Simulation summary

cubic SrF2 | MS2 | mean atomic volume: 16 Å3/atom; vs experiment: volume 16.26 Å³/atom (diffraction)
YAlO3 (space group Imma) | PBEsol | bulk elastic modulus: 200 GPa; vs experiment: YAlO3 (GdFeO3-type perovskite, Pnma): bulk modulus 192 GPa (isothermal, from high-pressure compression)
Mg4Zn3O7 (space group Imm2), +3% biaxial strain parallel to (010) | MACE-MPA-0+D3(BJ) (machine-learned potential) | E_strained − E_unstrained: 13.78 meV/atom | mean biaxial stress (tension positive): 7.125 GPa
BiTeI, free-standing 2D crystal, +0.75% equibiaxial in-plane strain | PBE | lowest zone-centre optic mode frequency (negative when imaginary): 58.84 cm-1
RuPdGe (space group P4/nmm), (001) biaxial strain, ε∥ = +3%, ε⊥ = 0 | PBE | average nearest-neighbor distance: 2.524 Å | shortest Ge–neighbor distance in the first coordination shell: 2.518 Å | longest center-to-vertex distance in the Ge coordination polyhedron: 2.881 Å
Be12Ta (space group I4/mmm) | PBEsol | lattice constant a: 7.308 Å | c lattice constant: 4.199 Å | density: 4.281 g cm⁻³ | average nearest-neighbor distance: 2.163 Å | shortest Ta–neighbor distance in the first coordination shell: 2.572 Å | longest center-to-vertex distance in the Ta coordination polyhedron: 2.789 Å; vs experiment: a = 7.334, c = 4.267 Å (ThMn12 type), density 4.18 g/cm³ (X-ray density)
MgIn2TiS6 (space group R3) | PET-OMat-S (machine-learned potential) | GH: 24.75 GPa | E_VRH: 66.44 GPa | elastic constant C11: 115.1 GPa | elastic constant C12: 60.96 GPa | elastic constant C13: 44.75 GPa | elastic constant C33: 104.4 GPa
Li4SrSe2I2 (space group P4/mmm) | PBEsol+SOC | computed energy band gap: 1.9 eV